{"formula": "YMn3Al4O12", "sg": "Im-3", "case": "Ni substituting for Mn, 1 in 6", "xc": "r2SCAN", "remark": "not the ground state", "net spin moment of the cell [μB]": 21, "largest spin moment on one atom [μB]": 3.766}
{"formula": "Co7 Nb1", "sg": "#225", "xc": "PBEsol", "lattice constant a [Å]": 7.083}
{"formula": "Fe1 Nb2 V3", "sg": "#194", "case": "neutral antisite Fe on the Nb sublattice (Fe_{Nb}), calculated in a cell of 36 atoms", "xc": "PBEsol", "density of states within about 0.4 eV of the Fermi level [states/eV per atom]": 1.067, "spin polarisation near the Fermi level [%]": 1.53, "net spin moment of the cell [μB]": 3.628, "largest spin moment on one atom [μB]": 2.506}
{"formula": "Ba1 Rh2 Si2 (010)", "sg": "#14", "case": "t_film = 13.3 Å", "xc": "r2SCAN", "work function [eV]": 3.42}
{"formula": "AlVO4 (aluminum orthovanadate)", "sg": "#63", "xc": "MACE-MPA-0 (machine-learned potential)", "volume [Å³ per atom]": 11.4}
{"formula": "Ni", "sg": "Fm-3m", "case": "neutral B interstitial, 27-atom cell", "xc": "r2SCAN", "largest shift of a host atom [Å]": 0.127}
{"formula": "TiAl3", "sg": "I4/mmm", "case": "Hf substituting for Ti (site 1 of 2), 12.5% Hf", "xc": "HSE06", "density of states within about 0.4 eV of the Fermi level [states/eV per atom]": 0.272}
{"formula": "ScNi2Ge2", "sg": "I4/mmm", "xc": "PBEsol", "density of states within about 0.2 eV of the Fermi level [states/eV per atom]": 0.765}
{"formula": "AuAg2", "sg": "Immm", "xc": "r2SCAN-L", "density of states within about 0.4 eV of the Fermi level [states/eV per atom]": 0.276}
{"formula": "Br6 Cu1 Ru1", "sg": "#12", "xc": "HSE06+D3(BJ)", "largest spin moment on one atom [μB]": 1.433}
{"formula": "Fe1 Hf3 Rh2 (101)", "sg": "#123", "case": "t_film = 11.9 Å", "xc": "PBEsol", "mean distance to the nearest neighbour [Å]": 2.619, "distance between the film's outermost nuclei [Å]": 10.78, "shortest distance between two atoms [Å]": 2.429}
{"formula": "In3 La2 Te6 Y1", "sg": "#12", "case": "neutral missing In atom (V_{In}) (site 1 of 2), calculated in a cell of 36 atoms", "xc": "TM", "theoretical widest gap near the Fermi level [eV]": 0.443, "theoretical gap between filled and empty levels [eV]": 0.000}
{"formula": "Ag1 Ca1 Ge2", "sg": "#62", "xc": "MACE-MPA-0 (machine-learned potential)", "volume [Å³ per atom]": 21.9}
{"formula": "Hg2 Se1 Te4 Zn3 (11-20)", "sg": "#160", "case": "t_film = 8.7 Å", "xc": "r2SCAN", "electron affinity [eV]": 4.00}
{"formula": "Ba3CaFe2O9", "sg": "P-3m1", "case": "In substituting for Fe, 1 in 4", "xc": "SCAN+rVV10", "remark": "doubtful: the moment doesn't fit the electron count, so bands are partly filled on this k-mesh", "net spin moment of the cell [μB]": 2.124, "largest spin moment on one atom [μB]": 2.396}
{"formula": "Br4 Hg1 In2 Pb1", "sg": "#12", "xc": "LDA", "remark": "doubtful: it relaxed to a cell whose proportions differ from the given one's by over 8%", "elastic Debye temperature [K]": 131.1}
{"formula": "ZnAl2Se4", "sg": "Fd-3m", "xc": "r2SCAN", "volume [Å³ per atom]": 21.2, "measured": "ZnAl2Se4 (I-4): volume 23.58 Å³/atom (diffraction)"}
{"formula": "Br2 O1 Y2", "case": "neutral missing Br atom (V_{Br}) (4-fold site) in a sheet, calculated in a cell of 20 atoms", "xc": "HSE06", "remark": "doubtful", "work function [eV]": 3.69}
{"formula": "SrLaSi3", "sg": "Cmcm", "case": "neutral La-on-Sr antisite, 30-atom cell", "xc": "PBEsol", "density of states within about 0.4 eV of the Fermi level [states/eV per atom]": 0.571}
{"formula": "WCo2Al", "sg": "P4/mmm", "case": "(110) surface, 3.8 Å film", "xc": "SOGGA", "remark": "doubtful: it includes the strain energy of another functional's geometry", "surface energy [J/m²]": 3.13}
{"formula": "Tl2Te3", "sg": "C2/c", "case": "(010) surface, 12.9 Å film", "xc": "r2SCAN", "electron affinity [eV]": 3.86}
{"formula": "Al3 Pd1 Zr2", "sg": "#166", "case": "Hf on the Zr site (Hf_{Zr}), substituted fraction x = 1/8", "xc": "MS-PBEl", "remark": "doubtful: it includes the strain energy of another functional's geometry", "substitution energy [eV]": 0.25}
{"formula": "Mg4Zn11FeSe8Te8", "sg": "P3m1", "xc": "LDA", "largest spin moment on one atom [μB]": 3.085}
{"formula": "Sr3SiO", "sg": "Pnma", "xc": "r2SCAN+rVV10", "energy of formation [eV per atom]": -1.53}
{"formula": "Ag1 P1 S4 Zn1", "sg": "#82", "case": "As on the P site (As_{P}), substituted fraction x = 1/5", "xc": "r2SCAN", "lattice constant a [Å]": 5.791, "lattice constant c [Å]": 9.327, "mean distance from the doped site to its 4 nearest neighbours [Å]": 2.181, "change in volume per atom [%]": 0.821}
{"formula": "Ge2 Si1 Sn2", "sg": "#12", "xc": "r2SCAN", "lattice constant a [Å]": 6.694, "lattice constant b [Å]": 3.841, "lattice constant c [Å]": 8.874, "density [g/cm³]": 6.182, "mean distance to the nearest neighbour [Å]": 2.721, "β of the conventional cell [°]": 104.7}
{"formula": "Ge1 Si1", "sg": "#146", "case": "Mg on the Si site (Mg_{Si}) (site 3 of 4), substituted fraction x = 1/24", "xc": "PBEsol", "substitution energy [eV]": 1.50}
{"formula": "Ir1 Ni1 Si4 (11-20)", "sg": "#166", "case": "t_film = 3.9 Å", "xc": "r2SCAN", "surface energy [J/m²]": 1.46}
{"formula": "Co3 Fe1 Ga2", "sg": "#164", "case": "Mn on the Fe site (Mn_{Fe}), with 16.7% manganese", "xc": "PBEsol", "lattice constant a [Å]": 3.992, "lattice constant c [Å]": 9.815, "mean distance from the doped site to its 8 nearest neighbours [Å]": 2.466, "change in volume per atom [%]": 0.065}
{"formula": "Ag2 Al3 Cu2", "sg": "#1", "xc": "r2SCAN", "density [g/cm³]": 6.870, "mean distance to the nearest neighbour [Å]": 2.609, "lattice constant a [Å]": 4.717, "lattice constant b [Å]": 4.761, "lattice constant c [Å]": 4.809, "mean distance from Ag to its 12 nearest neighbours [Å]": 2.781}
{"formula": "C1 N4 Nb1 Ti4", "sg": "#139", "xc": "PET-OMAD-S (machine-learned potential)", "bulk modulus [GPa]": 262}
{"formula": "Ca1 Mn1 Ni1 P2", "sg": "#119", "case": "neutral missing Ca atom (V_{Ca}), vs. pure elements, 25 atoms/cell", "xc": "HSE06", "remark": "doubtful: it includes the strain energy of another functional's geometry", "defect formation energy [eV]": 2.93}